Simulation summary

At the r2SCAN level, La3BiO7 (space group Cmcm) shows a formation energy per atom of -2.93 eV per atom. At the isotropic Eliashberg theory in r2SCAN level, tetragonal PrPd4Te2 (space group P4_2/mnm) shows a r2SCAN superconducting transition temperature from isotropic Eliashberg theory of 1.3 K. According to r2SCAN, trigonal CuRhTe2 (space group P-3m1) has a ρ_calc of 8.58 g/cm3, an energy relative to the most stable decomposition products of 109 meV per atom, a cohesion energy of 3.71 eV per atom and a D(EF) of 0.34 per eV per atom. According to r2SCAN, the (110) surface of Zn2Sb3As (space group P41) has a γ_surf of 0.52 J/m^2. At the r2SCAN level, orthorhombic perovskite sodium magnesium trifluoride (101) shows a γ_surf of 0.68 J/m^2. At the r2SCAN level, monoclinic Y5TaMo2O16 (space group P2/c) shows a modulus of rigidity of 56 GPa and a Young's modulus E of 146 GPa. According to Boltzmann equation in r2SCAN+rVV10, rhombohedral BiTeI (bismuth tellurium iodide) (space group R-3m) (temperature: 300) has a κl,avg (300 K, phonon BTE, r2SCAN) of 2.31 W m⁻¹ K⁻¹, a κ_lat along the lowest-conductivity axis (T = 300 K, BTE, r²SCAN) of 0.61 W m⁻¹ K⁻¹, a ratio of κL in the most conductive direction to that in the least conductive at 300 K (Boltzmann transport, r²SCAN) of 5.16, an average phonon broadening relative to mode frequency at 300 K from the BTE with the r2SCAN functional of 1.78 % and an off-diagonal share of the lattice thermal conductivity at 300 K from r2SCAN Boltzmann transport of 1.53 %. Measurements on BiTeI (P3m1) find a thermal conductivity of 1 W/(m K) (polycrystal, 300 K, less the electrons' part, laser flash with Dulong-Petit heat capacity). According to Ziman's formula (on r2SCAN's electron-phonon coupling, with PBEsol's spin-orbit correction), tetragonal TiWSi4 (space group P4/mmm) (spin-orbit: if heavy) has a temperature coefficient of the phonon-limited resistivity at 300 K (r2SCAN, with any spin-orbit correction) of 0.405 % per K. According to r2SCAN, gallium beta-alumina (GaAl11O17) has a bulk modulus of 169 GPa. At the r2SCAN+rVV10 level, tetragonal CrAlP (space group I4mm) shows a modulus of rigidity of 154 GPa and a Young's modulus E of 355 GPa. According to r2SCAN, cubic FeNiAs6 (110) (space group Pn-3) (non-spin-polarized) has a γ_surf of 1.18 J/m^2. According to PBEsol, tetragonal Fe2Co3Al (space group I4/mmm) has an electron-phonon resistivity at 300 K along the direction of highest conductivity of 5.36 μΩ·cm, an average phonon-limited current spin polarization of 91 %, an absolute value of the average spin polarisation of the phonon-limited current of 91 % and a phonon-limited current spin polarization P, maximized over direction of 98 %. According to AMSET (on r2SCAN's bands), rhombohedral CuBS2 (space group R3c) has an electron drift mobility in the photodiode of 9.8 cm²/Vs and a mobility μp of holes in the photodiode material of 7.8 cm²/Vs. According to a model fitted to full electron-phonon transport (PBEsol, on bands fitted to HSE06's), rhombohedral TlYS2 (space group R-3m) (carriers: holes) has a maximum p-type power factor (direction-averaged, from a model fitted to full matrix elements) of 2.8 μW/(cm K²). According to HSE06, tetragonal Ni2W(CN)8 (space group I4/mcm) has a calculated direct gap Eg^dir of 2.53 eV and a bandgap calculated with spin–orbit coupling (SOC) of 2.52 eV. According to perturbation theory (r2SCAN), rhombohedral BaCa4Se5 (space group R-3m) (temperature: 300, bands: hse06, carriers: holes, doping: 19) has a high-frequency dielectric constant used as input to AMSET of 5.1.